First-principles data

In the lab, Sr3PbO (Pm-3m) shows a volume of 27.32 Å³/atom (diffraction). Within DFT (PBE), antiperovskite Sr3PbO in #221 is found to have an average volume per atom of 28.2 Å³ per atom.

Within DFT (r2SCAN), Ca3Pb intermetallic in #221 is found to have an average volume per atom of 32.0 Å³ per atom.

Within DFT (r2SCAN), Mn2Th3Ge2O4 in #139 is found to have a largest atomic magnetic moment of 3.73 μ_B, a μ_0M of 0.00 T, a magnitude of the spin polarization at the Fermi level of 0.0 % and an E(lowest non-FM order) − E(FM) of -295 meV per magnetic atom.

Within r²SCAN+D4, NbSeBr in #160 is found to have an average volume per atom of 24.0 Å³ per atom.

Lu2O2(SO3) in #9 was studied in DFT (r2SCAN), where its E_f equals -2.87 eV per atom.

Ba2AuN in R-3m was studied in r²SCAN+rVV10, where its net magnetization equals 0.00 μB/atom.

yttrium manganese iron oxide (YMnFeO4) in #10 was studied in r²SCAN+U, where its calculated band gap equals 0.89 eV.

Within DFT (r2SCAN), lithium gallium hydride (LiGaH4) in #141 is found to have an average sound velocity v_m of 2.43 km/s, a highest acoustic velocity v_max over all propagation directions of 5.26 km/s, a speed of the slowest acoustic mode in its slowest direction of 1.53 km/s, a Z_ac (polycrystalline) of 8.6 MRayl and a minimum lattice thermal conductivity at 300 K (Cahill model) of 0.91 W/(m K).

LiMg2Pd in Fm-3m was studied in DFT (PBE), where its average volume per atom equals 17.1 Å³ per atom.

Within r²SCAN+U, yttrium iron molybdenum oxide (Y2FeMoO7) in #74 (remark: the magnetic order is undecided) is found to have a net magnetization of 0.09 μB/atom.

Within DFT (PBE), Na2Au3In in R-3m is found to have a net magnetization of 0.00 μB/atom.

Within DFT (PBE), barium chloride (BaCl3) in #221 (no spin) is found to have an E_f of -1.67 eV per atom.

Within DFT (r2SCAN), potassium neptunium fluoride (K3NpF8) in #139 is found to have an E_f of -3.41 eV per atom.

Ni2Fe(CN)6 in #162 was studied in DFT (r2SCAN), where its average volume per atom equals 12.2 Å³ per atom.

lithium magnesium niobium oxide (Li3MgNbO5) in #2 was studied in r²SCAN+U, where its theoretical density equals 3.87 g/cc.

Within PBEsol+DMFT at 600 K with a fixed double counting, paramagnetic, NiAs-type FeN (double counting: fixed, kelvin: 600) is found to have a DMFT-calculated electronic gap of the paramagnet of 0.0 eV, a DMFT mass renormalization of 3.5, a DMFT Sommerfeld coefficient C_el/T per formula unit of 55.9 mJ/(mol K²), a maximum persistent local moment μ_loc (one Cartesian component, paramagnetic DMFT) of 1.6 μ_B and a largest unscreened (instantaneous) local moment along one axis within DMFT of 2.29 μ_B.